Simulation summary

1. hexagonal Mo1 S2 Se2 Ta1 [No. 187]: rev-vdW-DF2 minimum optical phonon frequency ω_min at the Γ point (imaginary modes negative) 16.49 1/cm
2. LaNbO4 [P-4m2]: SCAN calculated lowest direct band-gap energy E_dir 2.457 eV; vs experiment: LaNbO4 (monoclinic fergusonite, C2/c): band gap = 4.35 eV (powder, UV-vis diffuse reflectance)
3. hexagonal C1 Hf1 Ta1 W1 [No. 187]: PBEsol atomic volume 15.0 Å³/atom
4. K2MgPbO4 [F-43m]: PBE volumetric mass density 3.281 g cm⁻³, mean NN distance 2.391 Å, length of lattice vector a 9.112 Å, mean distance between the lead site and the 4 closest atoms 2.039 Å
5. trigonal Bi2 O6 Sr1 [No. 162], +3% uniaxial strain along [0001]: MACE-MPA-0 (machine-learned potential) (remark: without LO-TO splitting) ω_max(Γ) 576 1/cm
6. trigonal Cd1 Sc4 Te7 [No. 164]: rev-vdW-DF2 (remark: doubtful: the gap is so narrow that the bands may be inverted) orientationally averaged effective hole mass (harmonic average) 0.261 m_0
7. high quartz (SiO2): r²SCAN+D3(BJ) (remark: doubtful: it includes the strain energy of another functional's geometry) ΔEf -2.93 eV/atom; vs experiment: SiO2 (P3221): formation enthalpy = -910.6 kJ/mol (298.15 K, CODATA key value)
8. orthorhombic Al1 Co2 Cu2 [No. 44], -1.5% uniaxial strain along [100], other dimensions held: PBEsol total magnetic moment per atom 0.53 Bohr magnetons per atom